{"formula": "In6TeO12", "sg": "R-3", "xc": "Boltzmann equation in r²SCAN", "ratio of coherence conductivity κc to total lattice thermal conductivity κL at 300 K (BTE with the r2SCAN functional) [%]": 9.82, "r2SCAN Boltzmann-transport lattice thermal conductivity anisotropy (highest/lowest direction) at 300 K": 1.34, "lattice contribution to the thermal conductivity along the least conducting axis at 300 K, calculated by solving the BTE with the r²SCAN functional [W/mK]": 4.56, "r2SCAN BTE mode-averaged phonon linewidth normalized by frequency at 300 K [%]": 2.44, "κl,avg (300 K, phonon BTE, r2SCAN) [W/mK]": 5.07}
{"formula": "wurtz-stannite Cu2CdSiS4", "measured": "band gap 2.52 eV (powder, UV/Vis/NIR diffuse reflectance)", "xc": "DD-RSH-CAM with spin-orbit coupling", "calculated E_gap [eV]": 3.00}
{"formula": "Zn2SiO4 phase II", "measured": "Zn2SiO4 (willemite, R-3): formation enthalpy -1644 kJ/mol, or -2.434 eV/atom (298 K)", "xc": "hybrid DFT (HSE06)", "ΔHf [eV per atom]": -2.15}
{"formula": "tetragonal Mg1 Ru2 Si2", "sg": "I4/mmm, No. 139", "xc": "DFT (r2SCAN)", "volumetric mass density [g/cc]": 5.99, "energy above the lowest-energy combination of other phases [meV/atom]": 33, "energy of cohesion [eV per atom]": 5.27, "D(EF) [per eV per atom]": 0.19}